DFT results

PBE0@PBE run on Cd2ZnS2Se in I-4m2, +1% biaxial strain in (001), no Poisson relaxation finished: computed band gap = 2.67 eV
DFT (LDA) run on Ti2Ni2InP in R3m, in the unit cell of Ti2Ni2AlP finished: computed band gap = 0.16 eV
HSE06@PBE run on CdGeSb2Se5 in P3m1, +0.5% biaxial strain parallel to (0001) (remark: doubtful: the step to a band edge, which was taken from another method's bands, may not hold here) finished: computed band gap = 0.49 eV
DFT-PBE run on Cu2BiSb in P-6m2, -2% biaxial strain parallel to (0001) finished: computed band gap = 0.00 eV
DFT-PBE run on zinc-blende GaP in F-43m finished: computed band gap = 1.54 eV; vs expt.: band gap = 2.26 eV (zinc blende, indirect)
hybrid DFT (HSE06) run on HfSnSi2O8 in I-4m2 finished: computed band gap = 4.65 eV
DFT-PBE run on TaNbN2 in Imm2, -3% biaxial strain parallel to (001) (remark: doubtful: the gap is so narrow that the bands may be crossed or inverted) finished: computed band gap = 0.09 eV
PBE0@PBE run on HfSiO4 (hafnium orthosilicate) in F-43m finished: computed band gap = 7.15 eV; vs expt.: HfSiO4 (amorphous): band gap = 6.0 eV
LAK run on Pt4S3Se4Te in Cm finished: computed band gap = 0.00 eV
DFT (LDA) run on orthorhombic barium titanium oxide finished: computed band gap = 2.00 eV; vs expt.: BaTiO3 (perovskite): band gap = 3.2 eV (approximate, undoped)
DFT-PBEsol run on NbVP2 in Imm2, -4.5% biaxial strain in (001), no Poisson relaxation finished: computed band gap = 0.00 eV
DFT-PBE run on Hf2Ti5N7 in Immm, -2.4% biaxial strain parallel to (001) finished: computed band gap = 0.00 eV
PBE+D3(BJ) run on VAsCl in Amm2, -4.5% biaxial strain in (100), no Poisson relaxation finished: computed band gap = 0.00 eV
HSE06@PBE run on Ga3PAs2 in Cm, Imm2 ordering finished: computed band gap = 1.67 eV
HSE06@PBE run on zinc-blende ZnSe in F-43m, +1% biaxial strain in the (111) plane finished: computed band gap = 1.99 eV; vs expt.: unstrained ZnSe (F-43m): band gap = 2.6 eV (0 K)
DFT-PBE run on TaWMo2 in Cmm2 finished: computed band gap = 0.00 eV
HSE06@PBE run on Sn3PtS6Se2 in Cm finished: computed band gap = 1.34 eV
DFT-PBEsol run on wurtzite aluminium phosphide in P63mc finished: computed band gap = 1.83 eV; vs expt.: AlP (F-43m): band gap = 2.5 eV (4 K, excitonic edge of the indirect gap)
DFT (r2SCAN) run on LiBiZr2S6 in Pmm2 finished: computed band gap = 1.43 eV
DFT-PBE run on TaRu in P4/mmm, +2.4% uniaxial strain along [100] finished: computed band gap = 0.00 eV
HSE06@PBE run on LaYAl2S6 in R32, +2.4% biaxial strain in (0001), no Poisson relaxation finished: computed band gap = 2.34 eV
hybrid DFT (HSE06) run on CuGaSi2O6 in C2/c, on the lattice of CuAlSi2O6 finished: computed band gap = 3.80 eV
HSE06@PBE run on SnGeO2 in Cmc21 finished: computed band gap = 2.27 eV
PW91 run on Pb2FeBiO6 in Fm-3m, at 5 GPa (remark: not the ground state) finished: computed band gap = 0.00 eV